Calculated properties

Task: estimate the DFT-r2SCAN result for CuGa₃P₂Se₂ (P4̄m2, tetragonal).
Answer: magnetic moment 0.00 μ_B/atom

Task: estimate the DFT-r2SCAN result for L21 Co₂MnGa.
Answer: magnetic moment 1.10 μ_B/atom
In experiments on it, the saturation moment per atom is 1.012 μB (L21 full Heusler (Cu2MnAl type), magnetometry).